Simulation summary

At the DFT-r2SCAN level, ZrC (space group P63/mmc) (at 15 GPa) shows an atomic volume of 12.3 A^3/atom. In the lab, ZrC (Fm-3m) at ambient pressure shows a volume of 12.98 Å³/atom (298 K, diffraction).
At the DFT-PBEsol level, monoclinic Ca₃MnO₄ (space group C2/m) (+1% (010) biaxial strain) shows a largest local spin magnetic moment μ_spin of 4.319 Bohr magnetons, a total energy per atom referenced to zero strain of 1.739 meV atom⁻¹ and a mean in-plane normal stress in the tension-positive convention of 2.299 GPa.
At the PBE+D3(BJ) level, rosiaite-type SrSb₂O₆ (-2% axial strain in the [0001] direction) shows a total energy per atom referenced to zero strain of 1.456 meV atom⁻¹ and a stress along the uniaxial loading direction (positive for tension) of -1.464 GPa.
According to GFN1-xTB (tight binding), trigonal WTiSSe₃ (space group P3m1) (-1.5% (0001) biaxial strain) has a theoretical band-gap energy of 0.00 eV.